pyrite IrO₂, at 20 GPa by WC -> density of states within about 0.4 eV of the Fermi level 0.594 states/eV per atom
NbW3S3Se5 [P3m1], at 1 GPa by SCAN -> calculated band gap 0.00 eV
FeMnAl₂ [P4/mmm] by SevenNet-0 (machine-learned potential) -> volume 12.1 Å³ per atom
W₂CoAl₃ [R3̄m] by DFT-LDA (remark: doubtful: it includes the strain energy of another functional's geometry) -> energy of formation -0.28 eV per atom
MoPt₃ [Pm3̄m], -0.75% biaxial strain in the (001) plane by DFT (r2SCAN) -> calculated band gap 0.00 eV
C2N4O4S3 [C2/c] by r²SCAN+D3(BJ) -> calculated smallest direct gap 1.943 eV
S [P3₁21] by DFT (r2SCAN) -> volume 27.3 Å³ per atom [measured: S (Fddd): volume 25.76 Å³/atom (298 K, diffraction)]
Mn₂FePb₃ [Cmmm], on the lattice of Mn2FeSn3 by DFT (PBEsol) -> net moment 0.99 μB per atom
PaAsSe [P4/nmm] by AM05 (remark: doubtful) -> volume 21.3 Å³ per atom
willemite-II Si₃N₄ by DFT-LDA -> calculated band gap 3.92 eV [measured: Si3N4 (amorphous): band gap 5.0 eV (298 K)]
AsTaO4 [P-4m2] by mBJ -> calculated smallest direct gap 2.080 eV
CuSbAs₂ [I4̄2d], +3% biaxial strain in the (001) plane by DFT (PBEsol) -> volume 24.5 Å³ per atom
Ca2Mg2SiGe [Pmc21] by DFT (PBEsol) -> reflectance at 589 nm 61.34 %, refractive index at 589 nm 4.727, extinction coefficient at 589 nm 4.013, refractive index at 193 nm 0.809, extinction coefficient at 193 nm 1.856
Ti₂Fe₂RhPdAl₂ [P4̄m2] by DFT (r2SCAN) -> net moment 0.12 μB per atom
Fe₄CoSn₂ [R3̄m] by PBEsol+SOC -> calculated band gap 0.00 eV
CoNi2CuSn4 [P3m1] by DFT-LDA -> density of states within about 0.2 eV of the Fermi level 0.575 states/eV per atom
C3H5N9 [P-1] by PBE0 -> calculated band gap 5.39 eV
Ba₂ScTaO₆ [P4/mmm] by MACE-MPA-0 (machine-learned potential) (remark: without LO-TO splitting) -> top optical phonon 732 cm⁻¹
Sc4VP5 [Immm] by SevenNet-l3i5 (machine-learned potential) (remark: without LO-TO splitting) -> top optical phonon 328 cm⁻¹
GaAl₄B₃N₈ [P3m1] by GW (G0W0 from r²SCAN) -> calculated smallest direct gap 2.852 eV
TiWCo₅Pt [Pmm2] by mBEEF -> density of states within about 0.2 eV of the Fermi level 0.758 states/eV per atom
C₇H₈N₄Te [P2₁], -3% biaxial strain in the (010) plane, other dimensions held by HSE06+D3 -> mean electron mass 4.13 electron masses
Ta₃Nb₂Ru₃ [Cmmm] by PET-OMat-S (machine-learned potential) -> bulk modulus 224 GPa
Sc₃TiSn₂N₂ [P3m1] by hybrid DFT (HSE06) -> density of states within about 0.2 eV of the Fermi level 0.309 states/eV per atom, shear modulus (Hill average) 89.56 GPa, Young's modulus (Hill average) 218.3 GPa, elastic constant C11 251.9 GPa, elastic constant C12 75.10 GPa, elastic constant C13 60.66 GPa